Computed values

* ZrPtSi (space group Pnma), +3% biaxial strain in the (001) plane: DFT (PBEsol) (remark: without LO-TO splitting) highest phonon wavenumber at q = 0 (without LO–TO splitting) 373 1/cm
* monoclinic Zn4SiS6 (space group Cc, #9): SevenNet-l3i5 (machine-learned potential) (remark: without LO-TO splitting) highest phonon wavenumber at q = 0 (without LO–TO splitting) 546 1/cm
* rhombohedral Mg2AsI (space group R3m, #160), +3% (0001) biaxial strain, out-of-plane dimension fixed: DFT-LDA (remark: without LO-TO splitting) highest phonon wavenumber at q = 0 (without LO–TO splitting) 339 1/cm
* NbSnC2 (space group R3m): PET-OMAD-S (machine-learned potential) (remark: without LO-TO splitting) highest phonon wavenumber at q = 0 (without LO–TO splitting) 631 1/cm
* cubic RbNaSe (space group F-43m, #216): SevenNet-l3i5 (machine-learned potential) (remark: without LO-TO splitting) highest phonon wavenumber at q = 0 (without LO–TO splitting) 108 1/cm
* La2ScInO6 (space group Fm-3m): SevenNet-l3i5 (machine-learned potential) (remark: without LO-TO splitting) highest phonon wavenumber at q = 0 (without LO–TO splitting) 781 1/cm
* aluminum antimonide: DFT-LDA (remark: without LO-TO splitting) highest phonon wavenumber at q = 0 (without LO–TO splitting) 322 1/cm [experiment: highest zone-centre phonon = 319 cm⁻¹ (infrared reststrahlen reflectivity)]
* orthorhombic Hf2SnGeO8 (space group Immm, #71): MACE-MPA-0 (machine-learned potential) (remark: without LO-TO splitting) highest phonon wavenumber at q = 0 (without LO–TO splitting) 751 1/cm